First-principles data

When Tl5Bi3 (space group I4/mcm, #140) is calculated with DFT (LDA), the unit-cell edge length a is 8.193 Å, the unit-cell parameter c is 13.89 Å, the theoretical density is 11.75 g/cm³, the ⟨dNN⟩ is 3.238 Å, the minimum first-shell coordination distance d_min of Tl is 3.174 Å and the maximum first-shell Tl–neighbour separation r_max is 3.866 Å. When NaSn2As2 (space group R-3m) is calculated with DFT (PBEsol), the unit-cell edge length a is 4.004 Å, the unit-cell parameter c is 27.52 Å, the theoretical density is 5.351 g/cm³, the ⟨dNN⟩ is 2.764 Å, the minimum first-shell coordination distance d_min of As is 2.686 Å and the maximum first-shell As–neighbour separation r_max is 2.686 Å. In the lab, it shows a = 4, c = 27.562 Å (rhombohedral layered Zintl phase, hexagonal setting, powder XRD). When Ge2SbAsTe5 (space group P3m1) (-1.5% biaxial strain in the (0001) plane) is calculated with rev-vdW-DF2, the unit-cell edge length a is 4.149 Å, the unit-cell parameter c is 17.16 Å, the theoretical density is 6.359 g/cm³, the ⟨dNN⟩ is 2.940 Å, the minimum first-shell coordination distance d_min of As is 2.851 Å and the maximum first-shell As–neighbour separation r_max is 3.032 Å. We ran DFT (PBEsol) on SnGeSi2O8 (space group Imm2, #44) and found that its unit-cell edge length a is 6.164 Å, its lattice parameter b is 6.316 Å, its unit-cell parameter c is 5.748 Å, its theoretical density is 5.573 g/cm³, its ⟨dNN⟩ is 1.805 Å and its minimum first-shell coordination distance d_min of O is 1.753 Å. We ran DFT (r2SCAN) on CoNi2Si6 (space group Immm) (at 2.5 GPa) and found that its unit-cell edge length a is 3.758 Å, its lattice parameter b is 5.323 Å, its unit-cell parameter c is 11.26 Å, its theoretical density is 5.083 g/cm³, its ⟨dNN⟩ is 2.290 Å and its minimum first-shell coordination distance d_min of Ni is 2.306 Å. When K2Ag2SeTe (space group P4mm, #99) ((001)-plane biaxial strain: +2%) is calculated with DFT (PBEsol), the unit-cell edge length a is 4.666 Å, the unit-cell parameter c is 7.603 Å, the theoretical density is 5.021 g/cm³, the ⟨dNN⟩ is 3.005 Å, the minimum first-shell coordination distance d_min of Se is 2.809 Å and the maximum first-shell Se–neighbour separation r_max is 2.809 Å. When NaCl-type YSb is calculated with DFT (PBEsol), the unit-cell edge length a is 6.118 Å, the theoretical density is 6.110 g/cm³, the ⟨dNN⟩ is 3.059 Å, the minimum first-shell coordination distance d_min of Y is 3.059 Å and the maximum first-shell Y–neighbour separation r_max is 3.059 Å. Experiment gives YSb (Fm-3m) a = 6.163 Å (rock salt, powder XRD refinement) and a density of 5.97 g/cm³ (298 K). We ran DFT (PBE) on MnP-type PtGe (space group Pnma) and found that its unit-cell edge length a is 5.832 Å, its lattice parameter b is 3.743 Å, its unit-cell parameter c is 6.185 Å, its theoretical density is 13.17 g/cm³, its ⟨dNN⟩ is 2.512 Å and its shortest interatomic distance involving Pt is 2.512 Å. As measured, it has a = 5.719, b = 3.697, c = 6.084 Å (diffraction, on the paper's own axes). We ran PBE+D3(BJ) on TaMoS2Se2 (space group P-6m2) and found that its unit-cell edge length a is 3.289 Å, its unit-cell parameter c is 12.31 Å, its theoretical density is 7.182 g/cm³, its ⟨dNN⟩ is 2.496 Å, its minimum first-shell coordination distance d_min of Mo is 2.527 Å and its maximum first-shell Mo–neighbour separation r_max is 2.527 Å. We ran DFT (PBEsol) on La2RuAlO6 (space group R-3, #148) (under uniaxial strain of -1% in the [0001] direction) and found that its unit-cell edge length a is 5.551 Å, its unit-cell parameter c is 12.88 Å, its theoretical density is 7.272 g/cm³, its ⟨dNN⟩ is 2.012 Å, its minimum first-shell coordination distance d_min of O is 1.894 Å and its maximum first-shell O–neighbour separation r_max is 2.032 Å. We ran DFT (PBEsol) on InGaO3 (space group Cm, #8) and found that its unit-cell edge length a is 12.52 Å, its lattice parameter b is 3.230 Å, its unit-cell parameter c is 6.026 Å, its theoretical density is 6.417 g/cm³, its ⟨dNN⟩ is 1.944 Å and its conventional unit cell angle β is 98.96 degrees. When AlGaPAs (space group Cm) is calculated with DFT (r2SCAN), the unit-cell edge length a is 13.06 Å, the lattice parameter b is 3.937 Å, the unit-cell parameter c is 6.815 Å, the theoretical density is 3.899 g/cm³, the ⟨dNN⟩ is 2.388 Å and the conventional unit cell angle β is 100.1 degrees. When Zr3Ta5C8 (space group R-3m, #166) (under uniaxial strain of +0.8% in the [0001] direction) is calculated with DFT (PBEsol), the unit-cell edge length a is 3.187 Å, the unit-cell parameter c is 63.32 Å, the theoretical density is 11.40 g/cm³, the ⟨dNN⟩ is 2.247 Å, the minimum first-shell coordination distance d_min of Ta is 2.228 Å and the maximum first-shell Ta–neighbour separation r_max is 2.240 Å. When Cd2InFeO5 (space group P6_3/mmc, #194) is calculated with PBE+U, the unit-cell edge length a is 3.486 Å and the unit-cell parameter c is 24.49 Å. When marcasite-type OsP2 (under uniaxial strain of -0.8% in the [010] direction) is calculated with DFT (PBE), the unit-cell edge length a is 5.142 Å, the lattice parameter b is 5.889 Å, the unit-cell parameter c is 2.949 Å, the theoretical density is 9.378 g/cm³, the ⟨dNN⟩ is 2.282 Å and the minimum first-shell coordination distance d_min of Os is 2.349 Å. In experiments on OsP2 (Pnnm), a = 5.101, b = 5.902, c = 2.918 Å (diffraction, on the paper's own axes). In experiments on unstrained OsP2 (Pnnm), the density is 9.531 g/cm³ (300 K). When CdZn3O4 (space group Pm, #6) (under uniaxial strain of +2% in the [010] direction) is calculated with DFT (PBEsol), the unit-cell edge length a is 5.338 Å, the lattice parameter b is 3.366 Å, the unit-cell parameter c is 5.751 Å, the theoretical density is 5.987 g/cm³, the ⟨dNN⟩ is 1.994 Å and the minimum first-shell coordination distance d_min of Cd is 2.153 Å.